Calculated properties

Task: estimate the PBE result for elemental silicon-XII (biaxially strained by -2% in the (0001) plane) (remark: without LO-TO splitting).
Answer: highest Γ-point phonon frequency 494 cm^-1
Measurements on unstrained Si (Fd-3m) find a highest zone-centre phonon of 520 cm⁻¹ (Raman scattering).

Task: estimate the PBE result for Pb₂HfTiO₆ (No. 25) (biaxially strained by +1.6% in the (001) plane) (remark: without LO-TO splitting).
Answer: highest Γ-point phonon frequency 674 cm^-1

Q: What does LDA give for Na3PS4 (P-421c) (at 6 GPa) (remark: without LO-TO splitting)?
A: The highest Γ-point phonon frequency is 568 cm^-1.
Measurements on Na3PS4 (P-421c) at ambient pressure find a highest zone-centre phonon of 570 cm⁻¹ (powder, 100 K, Raman).

Task: estimate the PBEsol result for CdHgZnS₃ (No. 156) (-3.6% biaxial strain parallel to (0001), zero out-of-plane strain) (remark: without LO-TO splitting).
Answer: highest Γ-point phonon frequency 359 cm^-1

Task: estimate the r2SCAN result for cubic barium metatitanate (No. 221) (+0.5% [110] uniaxial strain) (remark: without LO-TO splitting).
Answer: highest Γ-point phonon frequency 472 cm^-1
When unstrained BaTiO3 (tetragonal perovskite, P4mm) is measured, the highest zone-centre phonon is 520 cm⁻¹ (powder, 300 K, Raman spectroscopy).

Task: estimate the PBEsol result for NaAg2 (Fd-3m) (at 2.5 GPa) (remark: without LO-TO splitting).
Answer: highest Γ-point phonon frequency 242 cm^-1

Task: estimate the WC result for LaAu (Cmcm) (at 2 GPa) (remark: without LO-TO splitting).
Answer: highest Γ-point phonon frequency 141 cm^-1

Task: estimate the SevenNet-l3i5 (machine-learned potential) result for SrIn₂Al₂ (No. 44) (remark: without LO-TO splitting).
Answer: highest Γ-point phonon frequency 273 cm^-1

Q: What does r2SCAN give for vanadium(III) nitride (No. 186) (constrained to the AlN lattice) (remark: without LO-TO splitting)?
A: The highest Γ-point phonon frequency is 668 cm^-1.

Q: What does PBE give for ordered ZnS₀.₅Se₀.₅ (No. 115) (remark: without LO-TO splitting)?
A: The highest Γ-point phonon frequency is 270 cm^-1.

Task: estimate the PBE result for niobium monophosphide (No. 109) (+1.5% biaxial strain parallel to (100), zero out-of-plane strain) (remark: without LO-TO splitting).
Answer: highest Γ-point phonon frequency 372 cm^-1
Experiment gives unstrained NbP (I41md) a highest zone-centre phonon of 391 cm⁻¹ (single crystal, Raman at room temperature).

Q: What does PBEsol give for wurtzite ZnS (P63mc) (+0.75% uniaxial strain along [0001]) (remark: without LO-TO splitting)?
A: The highest Γ-point phonon frequency is 333 cm^-1.
In experiments on unstrained ZnS (F-43m), the highest zone-centre phonon is 278 cm⁻¹ (at 16 K, by Raman scattering).